First-principles data

| compound | symmetry | case | method | result | experiment |
|---|---|---|---|---|---|
| Ag2PdAl | F-43m | - | PET-MAD-S 1.6 (machine-learned potential) | lowest ω_opt(Γ) (< 0 if imaginary) 121.3 cm⁻¹ | - |
| W4C3 | R-3m | at the lattice parameters of Nb4C3 | PBE | DOS within ~0.2 eV of EF 0.631 states/eV per atom | - |
| CoPtSi4 | R-3m | - | LDA | DOS within ~0.4 eV of EF 0.228 states/eV per atom | - |
| K2PdH4 | I4/mmm | - | PET-OMAD-S (machine-learned potential) | mean atomic volume 18.0 Å³ per atom | - |
| W3MoO12 | Pmm2 | (001) biaxial strain, ε = -1.6% | PBEsol | cell parameter a 5.216 Å; cell parameter along the b axis 10.44 Å; unit cell dimension c 4.029 Å; crystallographic density Dx 6.355 g cm⁻³; mean distance to the closest neighbouring atom 1.803 Å; shortest center-to-vertex distance in the W coordination polyhedron 1.741 Å | - |
| Ni4Hg3Sn3 | P2/m | - | PET-OMat-S (machine-learned potential) | ΔEf 0.00 eV atom⁻¹ | - |
| CsKAgAuCl6 | F-43m | - | PBE | mean atomic volume 27.6 Å³ per atom | - |
| cubic CaZrO3 | Pm-3m | - | RPBE | mean atomic volume 14.5 Å³ per atom | volume 12.99 Å³/atom (diffraction) |